Nb2Ni7Si5 [I4/mmm] by r2SCAN => volume per atom 12.1 Å³/atom
Mn2Sr3As3H [P-62m, #189] by r2SCAN => volume per atom 25.1 Å³/atom
ZnAs2 [I4122, #98] by r2SCAN => volume per atom 21.5 Å³/atom; vs measured: ZnAs2 (P21/c): volume 23.29 Å³/atom (diffraction)
BaGa2Te4 [I422] by r2SCAN+rVV10 => volume per atom 34.8 Å³/atom
Ti2CrNaO6 [Cm, #8] by r2SCAN+U => volume per atom 12.9 Å³/atom
Mn16Ba7P16 [C2/m, #12] by r2SCAN => volume per atom 21.7 Å³/atom
Co5Cu4O9 [Cm, #8] by r2SCAN+U => volume per atom 9.8 Å³/atom
P2H4O2F2 [Cmme, #67] by r2SCAN+rVV10 => volume per atom 10.3 Å³/atom
Rh2YB2 [Fddd, #70] by r2SCAN => volume per atom 14.2 Å³/atom
CoTl2O3 [P21, #4] by r2SCAN+U => volume per atom 16.6 Å³/atom
KBF4 [Cc, #9] by PBE => volume per atom 16.6 Å³/atom; vs measured: KBF4 (Pnma): volume 13.90 Å³/atom (diffraction)
ThFe3Al2 [Cmmm] by r2SCAN => volume per atom 16.6 Å³/atom
monoclinic CuF2 [P21/c, #14] by PBEsol => volume per atom 11.5 Å³/atom; vs measured: volume 11.57 Å³/atom (diffraction)
Tl2Si2S5 [I-4, #82] by r2SCAN => volume per atom 30.5 Å³/atom
Mo2RbBr4Cl3 [C2, #5] by r2SCAN+rVV10 => volume per atom 28.4 Å³/atom
Sn [P6122] by PBE => volume per atom 39.6 Å³/atom; vs measured: Sn (I41/amd): volume 27.05 Å³/atom (diffraction)
FeRb3S3 [P21/c, #14] by r2SCAN+rVV10 => volume per atom 29.6 Å³/atom
RbCoMn3O8 [R3m] by r2SCAN+rVV10 => volume per atom 14.3 Å³/atom
SiO2 [F-43m, #216] by PBE => volume per atom 24.5 Å³/atom; vs measured: SiO2 (P3121): volume 12.58 Å³/atom (diffraction)
Fe2OCl4 [C2/m, #12] by r2SCAN+U+rVV10 => volume per atom 27.9 Å³/atom
PbSeO3 [P21/c] by PBE => volume per atom 17.9 Å³/atom; vs measured: PbSeO3 (P21/m): volume 16.00 Å³/atom (diffraction)
CoSiP [Pmn21, #31], treated as non-magnetic by r2SCAN => volume per atom 12.9 Å³/atom
CuTmS2 [Pnma, #62] by r2SCAN => volume per atom 20.0 Å³/atom; vs measured: volume 20.40 Å³/atom (diffraction)
NaGd4As3S2 [R-3m] by r2SCAN+rVV10 => volume per atom 24.4 Å³/atom